{"compound": "Zr₅Se₄", "space_group": "I4/m", "system": "+1% uniaxial strain along [110]", "method": "PBEsol", "calculated band gap [eV]": 0.0}
{"compound": "PbHgSe₂", "space_group": "P3m1", "method": "revTPSS", "energy of formation [eV per atom]": -0.3}
{"compound": "ScInSe3", "space_group": "P21/m", "method": "MGGAC", "calculated band gap [eV]": 1.6}
{"compound": "TaW₂Al₆", "space_group": "C222", "method": "PET-MAD-S 1.6 (machine-learned potential)", "volume [Å³ per atom]": 16}
{"compound": "Al₅Sb₃Te₃", "space_group": "Pmm2", "system": "+1% biaxial strain in the (001) plane", "method": "HSE06", "calculated band gap [eV]": 1.5}
{"compound": "FeRh₃", "space_group": "P6₃/mmc", "system": "on the lattice of NbRh3", "method": "HSE06", "density of states within about 0.2 eV of the Fermi level [states/eV per atom]": 0.518, "spin polarisation near the Fermi level [%]": -13.28, "largest spin moment on one atom [μB]": 3.804}
{"compound": "MgZn₂Te₃", "space_group": "Imm2", "method": "r2SCAN", "energy of formation [eV per atom]": -0.7}
{"compound": "Nb₇Ru", "space_group": "Im-3m", "method": "rMS-RPBEl", "volume [Å³ per atom]": 17}
{"compound": "Sr₂MnWO₆", "space_group": "P2₁/c", "method": "TASK", "remark": "not the ground state", "largest spin moment on one atom [μB]": 4.508, "observed": "ordered moment = 4.54 μB (for Mn, 2.4 K, neutron powder diffraction)"}
{"compound": "BaSrSbI", "space_group": "R3m", "method": "r2SCAN", "mean electron mass [electron masses]": 0.42}
{"compound": "MnRh₂Ga", "space_group": "I4/mmm", "method": "r2SCAN", "energy of formation [eV per atom]": -0.7}
{"compound": "6H-ZnS", "system": "-3% uniaxial strain along [11-20]", "method": "r2SCAN", "hole mass (harmonic mean over directions) [m_e]": 0.476, "energy relative to the unstrained cell [meV/atom]": 5.553, "uniaxial stress, positive in tension [GPa]": -3.072, "observed": "unstrained ZnS (phase not stated): hole mass = 0.57 m_e (weighted average)"}